With HSE06, we obtain for a randomly substituted solid solution of GeSn (Sn fraction 0.5) (space group Fd3̄m) a calculated band gap of 0.00 eV.
With HSE06, we obtain for a randomly substituted solid solution of Cd₀.₂₅Mn₀.₇₅Se (space group P6₃mc) a calculated band gap of 2.69 eV.
With HSE06, we obtain for a randomly substituted solid solution of AlSbAs (As fraction 0.891) (space group F4̄3m) a calculated band gap of 2.00 eV.
With HSE06, we obtain for a randomly substituted solid solution of LaY₀.₇₅Pd₀.₂₅O₃ (space group Pnma) a calculated band gap of 1.64 eV.
Calculations on a randomly substituted solid solution of Ca₀.₅Sr₀.₅MoO₄ (space group I4₁/a) with HSE06 yield a calculated band gap of 5.06 eV.
With HSE06, we obtain for a random alloy of ZnSnSb0.75P1.25 (space group I-42d) a calculated band gap of 0.90 eV.
Calculations on As₂CsKPb₂ (space group P3m1) with r²SCAN+rVV10 yield a calculated band gap of 0.60 eV.
With HSE06, we obtain for a randomly substituted solid solution of CdTeS (S fraction 0.371) (space group F4̄3m) a calculated band gap of 1.52 eV.
With HSE06, we obtain for a randomly substituted solid solution of (Lu₀.₁Bi₀.₉)₂Sn₂O₇ (space group Fd3̄m) (remark: The cell didn't keep the structure that is given, since the atoms of one kind of site moved 0.35 Å together, so its values are those of a distorted form) a calculated band gap of 4.01 eV.
With HSE06, we obtain for a random alloy of Zn0.25Mg0.75GeO3 (space group R-3) a calculated band gap of 5.38 eV.
Calculations on Cs₂GeSe₃ (space group C2/m) with r²SCAN+rVV10 yield a calculated band gap of 2.03 eV.
With HSE06, we obtain for a random alloy of YV0.75Mn0.25O3 (space group Pnma) a calculated band gap of 1.39 eV.
With HSE06, we obtain for a randomly substituted solid solution of LaCu₀.₃₇₅Ga₀.₆₂₅O₃ (space group R3̄c) (remark: The cell didn't keep the structure that is given, since the atoms of one kind of site moved 0.19 Å together, so its values are those of a distorted form) a calculated band gap of 2.01 eV.
Calculations on a randomly substituted solid solution of Ca₃Ge₀.₄₇₆Pb₀.₅₂₄O (space group Pm3̄m) with HSE06 yield a calculated band gap of 0.44 eV.
Calculations on Ca₂Cu (space group Pnma) with r²SCAN+rVV10 yield a calculated band gap of 0.00 eV.
Calculations on Fe₂La₂S₅ (space group Cmc2₁) with r2SCAN yield a calculated band gap of 0.52 eV.
Calculations on a randomly substituted solid solution of V₀.₅Ge₀.₅O₂ (space group P4₂/mnm) with HSE06 yield a calculated band gap of 2.09 eV.
Calculations on a randomly substituted solid solution of Cd₀.₈₇₅Pd₀.₁₂₅Se (space group P6₃mc) with HSE06 (remark: The cell didn't keep the structure that is given, since its atoms moved up to 1.1 Å from their sites and it was strained by 9%, so its values are those of a distorted form) yield a calculated band gap of 1.00 eV.
With HSE06, we obtain for a randomly substituted solid solution of (Ga₀.₈₇₅Ag₀.₁₂₅)₂O₃ (space group C2/m) a calculated band gap of 1.35 eV.
With HSE06, we obtain for a randomly substituted solid solution of Mg₀.₂₃₃Ca₀.₇₆₇CN₂ (space group R3̄m) a calculated band gap of 4.88 eV.
With HSE06, we obtain for a randomly substituted solid solution of HgSTe (Te fraction 0.5) (space group P3₂21) a calculated band gap of 1.49 eV.
Calculations on a randomly substituted solid solution of La₀.₇₅Y₀.₂₅VO₄ (space group I4₁/amd) with HSE06 yield a calculated band gap of 4.54 eV.
In the lab, CuGeO3 (orthorhombic chain germanate, Pmma) shows a band gap of 3.5 eV (optical absorption). Calculations on copper metagermanate (space group P2₁/c) with r2SCAN yield a calculated band gap of 1.19 eV.
With HSE06, we obtain for a randomly substituted solid solution of InAlAs (In fraction 0.756) (space group F4̄3m) a calculated band gap of 0.97 eV.
Calculations on a randomly substituted solid solution of Sc₀.₃₇₅Y₀.₆₂₅AlO₃ (space group Pnma) with HSE06 yield a calculated band gap of 6.53 eV.
With HSE06, we obtain for a randomly substituted solid solution of Y₀.₅Sc₀.₅VO₄ (space group I4₁/a) a calculated band gap of 4.15 eV.
With HSE06, we obtain for a randomly substituted solid solution of Ba₂Sn₀.₅Zr₀.₅O₄ (space group I4/mmm) a calculated band gap of 4.99 eV.
Calculations on Ba6RhN (space group C2/m) with r²SCAN+rVV10 yield a calculated band gap of 0.00 eV.
Calculations on CoNb₄S₈ (space group P6₃/mmc) with r2SCAN yield a calculated band gap of 0.00 eV.
Calculations on a random alloy of Bi1.5Au0.5Se3 (space group R-3m) with HSE06 (remark: Its Au was calculated without spin, though such an ion may have a moment. In our three tests the state with spin was the lower, so these values may be a wrong state's) yield a calculated band gap of 0.42 eV.
With HSE06, we obtain for a randomly substituted solid solution of Ba₄GeAs₃P (space group P4̄3n) a calculated band gap of 1.49 eV.
With HSE06, we obtain for a randomly substituted solid solution of La₂NiPt₀.₇₅Ti₀.₂₅O₆ (space group P2₁/c) a calculated band gap of 3.61 eV.